First-principles data

r2SCAN+SOC gives As4La2MgPd3 in No. 115 a density of states within about 0.4 eV of the Fermi level of 0.326 states/eV per atom.
DFT-r2SCAN gives a neutral vacant selenium site (Va_Se) (site 1 of 3) in a sheet of Hf3S5Se3Ti (36-atom cell) (remark: doubtful) a net spin moment of the cell of 2 μB.
r2SCAN+rVV10 predicts that neutral antisite palladium on the tellurium sublattice (Pd_Te) in CrPd5Te in No. 123 (28-atom cell) (remark: not the ground state) has a density of states within about 0.4 eV of the Fermi level of 0.775 states/eV per atom, a spin polarisation near the Fermi level of 46.68 %, a net spin moment of the cell of 12.79 μB and a largest spin moment on one atom of 3.423 μB.
WC predicts that a neutral vacant cadmium site (Va_Cd) in a sheet of cadmium chloride (CdCl2) (36-atom cell) has a work function of 7.95 eV.
DFT-r2SCAN gives silver antimony sulfide (AgSbS2) in No. 62 a volume of 23.9 Å³/atom. Experimentally, AgSbS2 (C2/c) has a volume of 23.17 Å³/atom (diffraction).
DFT-r2SCAN gives C2Mo2V in No. 166 a lattice constant a of 2.971 Å, a lattice constant c of 21.63 Å, a density of 8.041 g/cm³, a mean distance to the nearest neighbour of 2.095 Å and a shortest distance between two atoms of 2.095 Å.
r2SCAN+D3(BJ) predicts that CO2Rb in No. 55 has a calculated band gap of 3.40 eV.
DFT-HSE06 predicts that a (110) slab of lanthanum disilicate (La2Si2O7) in No. 12 (17.0 Å film) has an ionization potential of 6.44 eV.
revPBE0 gives F5Hg2Rb in No. 71 a calculated widest gap near the Fermi level of 4.100 eV and a calculated gap between filled and empty levels of 4.100 eV.
DFT-r2SCAN predicts that a neutral vacant selenium site (Va_Se) (5-fold site) in Ca6Se8Zr in No. 225 (30-atom cell) has a largest spin moment on one atom of 0.316 μB.
DFT-r2SCAN gives Al4Au2Sc3 in No. 12 a density of states within about 0.4 eV of the Fermi level of 0.529 states/eV per atom.
MACE-MPA-0+D3(BJ) (machine-learned potential) predicts that CuAgHgSiSe2Te2 in Aem2 has an elastic Debye temperature of 163.2 K.
PBEsol+D3 gives Ba2BiO8Sb3 in No. 8 an electron effective mass of 1.90 m_e.
BEEF-vdW gives a neutral Hf-on-Ga antisite (12-fold site) in Hf3Co2Ga4 in P3 (27-atom cell, from the pure elements) (remark: doubtful: it includes the strain energy of another functional's geometry) a formation energy of 1.15 eV.
DFT-r2SCAN predicts that gallium-site zinc (Zn_Ga) in Al2GaSb3 in No. 3 (1 in 4) has a lattice constant a of 6.160 Å, a lattice constant b of 6.143 Å, a lattice constant c of 9.745 Å, a mean distance from the doped site to its 4 nearest neighbours of 2.629 Å and a change in volume per atom of -0.369 %.
DFT-PBEsol predicts that RhTa2 (100) in No. 140 (12.5 Å film) has a density of states within about 0.2 eV of the Fermi level of 0.949 states/eV per atom.